In5N2PAs2 [R3m], (11-20) surface, 7.9 Å film by DFT-r2SCAN -> CBM depth below vacuum 4.5 eV
Ti2Bi [I4/mmm], (100) surface, 6.1 Å film by DFT-r2SCAN -> average nearest-neighbor distance ⟨dNN⟩ 2.818 Å, extent of the slab's atomic coordinates along the surface normal 4.261 Å, closest atom–atom distance 2.626 Å
ZrAuGe2 [P4/nmm] by DFT-r2SCAN (remark: doubtful: it includes the strain energy of another functional's geometry) -> formation energy -0.4 eV per atom
monoclinic Hf5Ti3Mo6 [Pm] by DFT-PBEsol -> theoretical energy band gap 0.0 eV
ScZr9Al2 [P4/mmm], neutral Al interstitial, 24-atom cell, from the pure elements by DFT-r2SCAN -> energy of formation 1.8 eV
rhombohedral Na2TcI6 [R-3], substitutional Se on the I site (Se_{I}), sublattice concentration 1/24 by optB88-vdW (remark: doubtful: it includes the strain energy of another functional's geometry) -> energy of substitution 0.8 eV
trigonal PtSeTe [P3m1] by r²SCAN+rVV10 -> DOS within ~0.4 eV of EF 0.308 states/eV per atom
YPd3AuB [P6/mmm], Hf substituting for Y (18-fold site), 1 in 6 by DFT-HSE06 (remark: doubtful: it includes the strain energy of another functional's geometry) -> energy of substitution 1.8 eV
Mg2Cr2O7 [C2/m], (110) surface, 4.9 Å film by DFT-PBEsol -> electron work function 4.9 eV
rhombohedral BaAuZnIn [R3m] by DFT-PBEsol -> mean atomic volume 27 Å3/atom
trigonal Rb2LiRhBr6 (11-20) surface [P-3m1], 7.3 Å thick layer by DFT-PBEsol -> theoretical smallest direct gap 1.583 eV
trigonal Sn5S8Se2 [P-3m1], neutral Se-on-S antisite defect (Se_{S}) (site 1 of 4), 45-atom simulation cell by r²SCAN+rVV10 -> theoretical max. energy gap near EF 1.094 eV, theoretical energy of the lowest unoccupied state relative to the highest occupied state 1.094 eV; vs experiment: undoped SnS1.6Se0.4 (alloy, P-3m1): band gap = 1.9 eV (300 K, piezoreflectance)